| Formula | Symmetry | Case | Functional | Remark | Highest-frequency Γ mode without LO–TO splitting [cm-1] | experiment |
|---|---|---|---|---|---|---|
| Mg2GeO4 | #164 | ε_biax = -1% in the (0001) plane | DFT (PBE) | without LO-TO splitting | 752 | unstrained Mg2GeO4 (Fd-3m): highest zone-centre phonon 777 cm⁻¹ (powder, Raman) |
| GaBP2 | #156 | ε_biax = -1.6% in the (0001) plane | DFT (PBEsol) | without LO-TO splitting | 712 | - |
| WTeO6 | #123 | - | MACE-MPA-0 (machine-learned potential) | without LO-TO splitting | 797 | - |
| LaSi2TaO8 | I-4m2 | at 2.5 GPa | DFT (PBEsol) | without LO-TO splitting | 1044 | - |
| MoS2 | - | sheet | non-SCC DFTB+LJ (tight binding) | without LO-TO splitting | 727 | - |
| NbAlO4 | #65 | +3% uniaxial deformation along [001] | DFT (PBE) | without LO-TO splitting | 802 | - |
| SnSi5C6 | #156 | - | GFN1-xTB (tight binding) | without LO-TO splitting | 866 | - |
| ZrO2 | #29 | ε_biax = +3% in the (100) plane | DFT (r2SCAN) | without LO-TO splitting | 684 | unstrained ZrO2 (monoclinic, P21/c): highest zone-centre phonon 753 cm⁻¹ (powder, Raman spectroscopy) |
| spinel Co2CuS4 | - | - | CHGNet 0.3.0 (machine-learned potential) | without LO-TO splitting | 290 | - |
| Ru3IrSi4 | #6 | - | MACE-MPA-0 (machine-learned potential) | without LO-TO splitting | 402 | - |
| GaAl2 | P-3m1 | +2.4% biaxial strain in the (0001) plane, other dimensions held | PET-OMat-S (machine-learned potential) | without LO-TO splitting | 253 | - |
| BaPbAsBr | Pmm2 | - | DFT (PBE) | without LO-TO splitting | 166 | - |